According to PBEsol, Co2 Fe1 Ga1 (P4/mmm) has a DOS within ~0.2 eV of E_F of 0.442 states/eV per atom, a ⟨v_F⟩ of 3.663 10⁵ m/s, a spin polarization around the Fermi energy of 14.42 %, a modulus of rigidity (Hill average) of 89.72 GPa, a Hill Young's modulus E_H of 235.5 GPa and a second-order elastic constant C11 of 353.8 GPa. At the TPSS level, Bi1 Ti2 (I4/mmm) (+3% (100) biaxial strain, out-of-plane dimension fixed) shows a DOS within ~0.2 eV of E_F of 1.251 states/eV per atom. According to optB88-vdW, S1 Se1 Ti1 (R-3m) has a DOS within ~0.2 eV of E_F of 0.248 states/eV per atom. At the rev-vdW-DF2 level, Ag1 Ru2 Ta1 (I-4m2) shows a DOS within ~0.2 eV of E_F of 1.255 states/eV per atom and a ⟨v_F⟩ of 2.239 10⁵ m/s. According to HSE06, Al3 Co2 Mg1 (P4/mmm) (with the lattice vectors of MgRu2Al3) has a DOS within ~0.2 eV of E_F of 0.290 states/eV per atom, a spin polarization around the Fermi energy of -15.28 % and a maximum atom-resolved spin moment of 1.266 Bohr magnetons. At the LDA level, Fe1 Ni2 Te4 (C2/m) (+3% (001) biaxial strain, out-of-plane dimension fixed) shows a DOS within ~0.2 eV of E_F of 0.973 states/eV per atom, a spin polarization around the Fermi energy of -39.86 % and a maximum atom-resolved spin moment of 1.729 Bohr magnetons. According to PBEsol, Ca1 Co2 Ge1 P1 (I4mm) has a DOS within ~0.2 eV of E_F of 0.680 states/eV per atom, a modulus of rigidity (Hill average) of 76.51 GPa, a Hill Young's modulus E_H of 188.5 GPa, a second-order elastic constant C11 of 225.8 GPa, a second-order elastic constant C12 of 65.36 GPa and a second-order elastic constant C13 of 80.77 GPa. According to r2SCAN, Bi1 Ir1 O6 Sr2 (P-1) (remark: not the ground state; doubtful) has a DOS within ~0.2 eV of E_F of 0.316 states/eV per atom, a spin polarization around the Fermi energy of -97.50 %, a modulus of rigidity (Hill average) of 36.20 GPa, a Hill Young's modulus E_H of 99.58 GPa, a maximum atom-resolved spin moment of 0.976 Bohr magnetons and a Poisson's ratio (Voigt–Reuss–Hill average) of 0.375. According to HSE12s, Ge1 Si1 V6 (Pm-3) has a DOS within ~0.2 eV of E_F of 1.153 states/eV per atom. According to WC, Hf2 In1 Mo1 (P4/mmm) (under 4 GPa pressure) has a DOS within ~0.2 eV of E_F of 0.552 states/eV per atom and a ⟨v_F⟩ of 4.373 10⁵ m/s. At the HSE06 level, Al7 Au1 Ca2 (P-4m2) (remark: doubtful) shows a DOS within ~0.2 eV of E_F of 0.145 states/eV per atom. According to LDA (VWN), Pd2 Sb1 Si1 Sr1 (I4mm) has a DOS within ~0.2 eV of E_F of 0.511 states/eV per atom. At the HSE06 level, Ag2 Ge1 Si1 Sr1 (I4mm) shows a DOS within ~0.2 eV of E_F of 0.264 states/eV per atom. At the HSE12s+SOC level, Mg1 Pd1 Pt1 Si1 (Pmmm) (with the lattice vectors of MgPtPdGe) shows a DOS within ~0.2 eV of E_F of 0.339 states/eV per atom and a ⟨v_F⟩ of 8.285 10⁵ m/s. At the PBEsol level, Au1 Ni1 Y1 Zn1 (R3m) (+2.25% (0001) biaxial strain, out-of-plane dimension fixed) shows a DOS within ~0.2 eV of E_F of 0.578 states/eV per atom, a ⟨v_F⟩ of 5.297 10⁵ m/s, a ΔE vs. the undeformed cell of 13.83 meV per atom and a direction-averaged in-plane stress σ_ip (positive for tension) of 5.147 GPa. According to PBEsol, Br2 Ca1 Sr1 (R-3m) (uniaxial strain ∥ [1-100]: -1.5%) has a DOS within ~0.2 eV of E_F of 0.610 states/eV per atom, a ⟨v_F⟩ of 3.373 10⁵ m/s, a ΔE vs. the undeformed cell of 0.474 meV per atom and a longitudinal stress in uniaxial tension (+) or compression (−) of -0.265 GPa. According to HSE06, Ti2N (R-3m) has a DOS within ~0.2 eV of E_F of 0.557 states/eV per atom and a ⟨v_F⟩ of 4.584 10⁵ m/s. According to PBEsol, Co1 O2 Pt1 (R-3m) ((0001) plane strained biaxially by -1.2%) (remark: doubtful: the average over energy may be far from the value at the Fermi level itself, and can even change the other way) has a DOS within ~0.2 eV of E_F of 0.195 states/eV per atom. According to HSEsol, AuCu3-type YTl3 has a DOS within ~0.2 eV of E_F of 0.409 states/eV per atom and a ⟨v_F⟩ of 8.026 10⁵ m/s. According to v2-sregTM, Rh1 W2 (Fd-3m) (with the lattice vectors of Cr2Rh) has a DOS within ~0.2 eV of E_F of 0.506 states/eV per atom. At the PBEsol level, Br5 Cl1 Na2 Ru1 (I4mm) shows a DOS within ~0.2 eV of E_F of 0.526 states/eV per atom, a spin polarization around the Fermi energy of -98.83 % and a maximum atom-resolved spin moment of 1.273 Bohr magnetons. At the PBEsol level, Nb5Ru (Cmmm) shows a DOS within ~0.2 eV of E_F of 0.734 states/eV per atom, a modulus of rigidity (Hill average) of 71.86 GPa, a Hill Young's modulus E_H of 193.4 GPa, a Poisson's ratio (Voigt–Reuss–Hill average) of 0.346, a longitudinal wave velocity of the polycrystalline aggregate of 5.704 km s⁻¹ and a v_t (polycrystal) of 2.770 km s⁻¹. Measurements on Mo (Im-3m) find a product of resistivity and mean free path of 6.2 10⁻¹⁶ Ω m² (film, 295 K, by Fuchs' model, Fuchs-Sondheimer fit of resistivity against thickness). Measurements on unstrained Mo (Im-3m) find a plasma energy of 7.5 eV. At the WC level, bcc Mo ((110) plane strained biaxially by +0.8%) shows a DOS within ~0.2 eV of E_F of 0.637 states/eV per atom, a ⟨v_F⟩ of 7.706 10⁵ m/s, an orientationally averaged unscreened plasma frequency of 8.539 eV and a directionally averaged resistivity–mean free path product of 6.101 10⁻¹⁶ Ω m². At the BEEF-vdW level, Ag1 Al1 Ga2 La1 (Imm2) shows a DOS within ~0.2 eV of E_F of 0.286 states/eV per atom. According to LDA, Cr1 Ti5 (P4/mmm) has a DOS within ~0.2 eV of E_F of 1.814 states/eV per atom. At the r2SCAN+D3(BJ) level, Ge1 P1 (P-6m2) shows a DOS within ~0.2 eV of E_F of 0.356 states/eV per atom, a ⟨v_F⟩ of 11.54 10⁵ m/s and a total energy with respect to the P-3m1 structure of 340.7 meV per atom. According to LDA+SOC, Ca2 La1 Ni1 Sr1 (P4/mmm) has a DOS within ~0.2 eV of E_F of 0.828 states/eV per atom. At the HSE06 level, Cu1 La2 Sc1 (P4mm) (with the lattice vectors of La2ScAg) shows a DOS within ~0.2 eV of E_F of 1.055 states/eV per atom and a ⟨v_F⟩ of 3.232 10⁵ m/s. At the LDA level, Ta2P3 (P-6m2) shows a DOS within ~0.2 eV of E_F of 0.654 states/eV per atom. According to mTASK, Ge2 Ni6 Si1 (P-62m) ((0001) plane strained biaxially by +2%) has a DOS within ~0.2 eV of E_F of 0.326 states/eV per atom. At the mBEEF level, Rh5 Zn1 (P4/mmm) (+2.4% (001) biaxial strain, out-of-plane dimension fixed) shows a DOS within ~0.2 eV of E_F of 1.235 states/eV per atom, a ΔE vs. the undeformed cell of 25.58 meV per atom and a direction-averaged in-plane stress σ_ip (positive for tension) of 12.37 GPa. At the HSE06 level, Ag1 Au1 Sr1 (P-6m2) shows a DOS within ~0.2 eV of E_F of 0.290 states/eV per atom and a ⟨v_F⟩ of 8.697 10⁵ m/s.